First-principles data

Calculations on Ta5VN6 (space group P-6) with N12 yield a ΔEf of -1.07 eV/atom.

Calculations on Zn2CdC3N6 (space group C2/m) with MS-B86bl yield an atomic volume of 11.9 Å3/atom.

Calculations on KLiMgO2 (space group C2/m) with vdW-DF-cx (remark: doubtful) yield a hole conductivity effective mass (directional harmonic mean) of 2.801 mₑ.

Calculations on MnPt5Fe2 (space group I4/mmm) with PET-OMat-S (machine-learned potential) (remark: not the ground state) yield a frequency of the lowest Γ-point optical mode (negative values denote imaginary frequencies) of 70.90 cm^-1.

With PBEsol, we obtain for wurtzite BAs (space group P63mc) an εs of 9.8.

With mBEEF, we obtain for CdSnSSe (space group P-6m2) (remark: doubtful: the gap is so narrow that the bands may be inverted) a me* of 0.11 mₑ.

Calculations on Ru2AlSi2 (space group P-3m1) with RPA@PBEsol (remark: doubtful: it includes the strain energy of another functional's geometry) yield a ΔEf of -0.34 eV/atom.

With rVV10, we obtain for CdGeSe2 (space group P4/mmm) a density of electronic states g(E) within roughly 0.2 eV on either side of the Fermi level of 0.139 states/eV per atom.

As measured, unstrained BN (F-43m) has a volume of 5.91 Å³/atom (diffraction). With rev-vdW-DF2, we obtain for BN (space group Fmm2) (+2% biaxial strain in the (010) plane) an atomic volume of 9.3 Å3/atom.

Calculations on Mg2NiO3 (space group Immm) with HSE06 yield a magnetic moment per atom of 0.00 μB per atom.

Calculations on BiNbO4 (space group Cmc21) (+2% biaxial strain in the (001) plane) with PBEsol yield a strain energy Es of 7.986 meV per atom and a mean in-plane stress σ∥ (positive = tensile) of 4.594 GPa.

With LDA, we obtain for K2Sn2PSb (space group P3m1) a ΔEf of -0.34 eV/atom.